Within LDA (VWN), Sb2Se2Te (space group R-3m) (-1% uniaxial strain along [11-20]) is found to have a calculated direct gap E_g,dir of 0.318 eV. Cs2TaOBrF4 (space group I4mm) was studied in r2SCAN, where its calculated direct gap E_g,dir equals 4.465 eV. Within HSE06, příbramite (CuSbSe₂) (space group Pnma, orthorhombic) is found to have a calculated direct gap E_g,dir of 1.241 eV. Within rSCAN, ordered Ga₀.₅Al₀.₅As₀.₅Sb₀.₅ (space group Pmm2, orthorhombic) (-1.6% biaxial strain parallel to (001)) is found to have a calculated direct gap E_g,dir of 0.672 eV. Within DD-r2SCANH, InS (space group R3m, rhombohedral) (fixed InSe cell) is found to have a calculated direct gap E_g,dir of 1.722 eV. Experiment gives unstrained InS (Pnnm) a smallest direct gap of 2.44 eV (single crystal, 300 K, optical measurements). Within PBEsol, KAuO (space group I4/mmm, tetragonal) is found to have a calculated direct gap E_g,dir of 1.653 eV. RbIn2TlSe4 (space group P-6m2) (+2% biaxial strain in the (10-10) plane) was studied in r2SCAN, where its calculated direct gap E_g,dir equals 1.470 eV. Within B1WC, BP (space group R3̄m, rhombohedral) is found to have a calculated direct gap E_g,dir of 3.393 eV. In experiments on BP (F-43m), the smallest direct gap is 4.25 eV (film, photo- and electroreflectance). Within HSEsol, La2OS2 (space group P4/nmm) is found to have a calculated direct gap E_g,dir of 0.696 eV. Within B3LYP+SOC, In₂Ge₂O₇ (space group C2/m, monoclinic) (fixed Y₂Ge₂O₇ cell) is found to have a calculated direct gap E_g,dir of 3.306 eV. Experiment gives unstrained In2Ge2O7 (C2/m) a band gap of 4.43 eV. ordered Sn₀.₅Ge₀.₅S₂ (space group I4̄, tetragonal) was studied in sX-LDA (remark: doubtful: it relaxed to a cell whose proportions differ from the given one's by over 8%), where its calculated direct gap E_g,dir equals 2.761 eV and its directionally averaged hole effective mass (harmonic mean) equals 0.594 m₀. Within evGW0@r2SCAN, ordered In₀.₂₅Ga₀.₇₅As (space group Pm, monoclinic) (fixed InGa₃P₄ cell) is found to have a calculated direct gap E_g,dir of 1.601 eV. Experiment gives In0.25Ga0.75As (alloy, F-43m) a band gap of 1.18 eV (film, strained on GaAs, optical measurement). GeS₂ (space group P2₁/c, monoclinic) (fixed SiS₂ cell) was studied in HSE06+D3(BJ), where its calculated direct gap E_g,dir equals 3.278 eV. Within HSE12s, CaO (space group F4̄3m, cubic) is found to have a calculated direct gap E_g,dir of 5.577 eV. As measured, CaO (phase not stated) has a smallest direct gap of 6.93 eV (85 K, from exciton states). Within r2SCAN0, α-Zn₂V₂O₇ (uniaxial [001] strain of -0.5%) is found to have a calculated direct gap E_g,dir of 5.393 eV, a strain energy per atom of 0.128 meV per atom and a σ (uniaxial, tension positive) of -0.629 GPa. Within GW (G0W0 from HSE06), RbSc2Cl7 (space group Cmmm) (+3% biaxial strain in the (001) plane, other dimensions held) is found to have a calculated direct gap E_g,dir of 5.514 eV. B5PAsSb3 (space group R3m) was studied in B3LYP, where its calculated direct gap E_g,dir equals 2.316 eV. Within optB88-vdW, Sr₂ScBiO₆ (space group R3̄, rhombohedral) (fixed Ba₂ScBiO₆ cell) is found to have a calculated direct gap E_g,dir of 1.588 eV. Within GW (G0W0 from HSE06), TlInSeCl₆ (space group I4̄, tetragonal) is found to have a calculated direct gap E_g,dir of 4.312 eV. MgHgBeS3 (space group Imm2) (-4.5% biaxial strain in the (001) plane) was studied in HSEsol+SOC, where its calculated direct gap E_g,dir equals 2.519 eV, its strain energy per atom equals 22.24 meV per atom and its avg. in-plane stress (+ = tension) equals -4.176 GPa. Within PBEsol, AlBP₂ (space group P3m1, trigonal) is found to have a calculated direct gap E_g,dir of 1.217 eV. ScRhZn4 (space group F-43m) (-1.2% uniaxial strain along [001]) was studied in HSE06, where its calculated direct gap E_g,dir equals 0.877 eV. Within HISS, ordered TlAuSe₁.₅S₀.₅ (space group Amm2, orthorhombic) (uniaxial [010] strain of -1.2%) (remark: doubtful) is found to have a calculated direct gap E_g,dir of 1.521 eV. LuAgF₄ (space group P4/mmm, tetragonal) was studied in SCAN, where its calculated direct gap E_g,dir equals 2.892 eV. wurtzite CdS (uniaxial [0001] strain of +2%) was studied in PBEsol+D3(BJ), where its calculated direct gap E_g,dir equals 0.961 eV. Measurements on unstrained CdS (greenockite, P63mc) find a band gap of 2.4 eV. Al₆NP₅ (space group P3m1, trigonal) was studied in sX-LDA, where its calculated direct gap E_g,dir equals 0.959 eV. 15R-ZnS was studied in DSH, where its calculated direct gap E_g,dir equals 4.056 eV. Experimentally, ZnS (sphalerite, F-43m) has a band gap of 3.54 eV (298 K). RbCd₃ZnPAs₂ (space group Pmm2, orthorhombic) (fixed RbMg₃ZnPAs₂ cell) was studied in PBEsol+D3(BJ)+U, where its calculated direct gap E_g,dir equals 0.250 eV. Within evGW0@r2SCAN, MgBi₄O₈ (space group P1̄, triclinic) is found to have a calculated direct gap E_g,dir of 2.379 eV. Within HSE06, Au₃As (space group Pm3̄m, cubic) is found to have a calculated direct gap E_g,dir of 1.243 eV. AgAl₂Se₃I (space group Cm, monoclinic) (fixed AgAl₂S₃I cell) was studied in HSE06, where its calculated direct gap E_g,dir equals 2.680 eV. Within r2SCANh, double perovskite Ba₂CdWO₆ is found to have a calculated direct gap E_g,dir of 4.519 eV.